MnNi3Mg3O8 in R-3m, rhombohedral by r2SCAN+U → calculated bandgap 2.68 eV
InSiS3 in P-31m, trigonal by diffusion Monte Carlo on cohesion (with LDA's fixed nodes) → atomisation energy per atom calculated with diffusion QMC 3.94 eV atom⁻¹
LiNbO3-type ZnSnO3 in R3c, (11-20) surface by r²SCAN → ionization potential 7.21 eV
Cr3AlMn2Se8 in R-3m, rhombohedral by r2SCAN+rVV10 → net magnetization 1.36 μ_B/atom
GaCuZr in P6_3/mmc, hexagonal, (10-13) surface by r²SCAN → surface formation energy 1.72 J m⁻²
Zr3TiN4 in R-3m, (01-18) surface by r²SCAN → vacuum work function 2.25 eV
CoNb2B2 in P4/mbm, tetragonal by r²SCAN → modulus of elasticity in shear 174 GPa, elastic modulus 425 GPa
silver metaborate in Cc, monoclinic by r²SCAN → cell volume per atom 14.3 A^3/atom
SnBa3N in P6_3/mmc, hexagonal by r2SCAN+rVV10 → density 5.37 g cm⁻³, decomposition energy (negative if stable) 13 meV per atom, cohesive energy 3.77 eV atom⁻¹, DOS at the Fermi level 0.65 per eV per atom
Rb2NaP in P63/mmc by AFQMC on cohesion (against r2SCAN+rVV10) → AFQMC correction to the cohesive energy -0.11 eV atom⁻¹
TiVO3 in R-3 by HSE06 → cell volume per atom 10.4 A^3/atom
ZrKS2 in R-3m, rhombohedral by r2SCAN+rVV10 → density 3.64 g cm⁻³, decomposition energy (negative if stable) -1 meV per atom, cohesive energy 5.05 eV atom⁻¹, DOS at the Fermi level 0.40 per eV per atom
cubic vacancy-ordered double perovskite rubidium hexaiodostannate(IV) by AFQMC on cohesion (against r2SCAN+rVV10) → AFQMC correction to the cohesive energy -0.01 eV atom⁻¹
BiNa3O4 in P2/c, monoclinic by HSE06 → calculated bandgap 2.59 eV [expt.: band gap = 2.61 eV (monoclinic, powder)]
Ba8SrB6N12 in Pm-3m by r²SCAN → cell volume per atom 18.8 A^3/atom
CuRbO in I4/mmm, tetragonal by r²SCAN → density 4.19 g cm⁻³, decomposition energy (negative if stable) -56 meV per atom, cohesive energy 3.55 eV atom⁻¹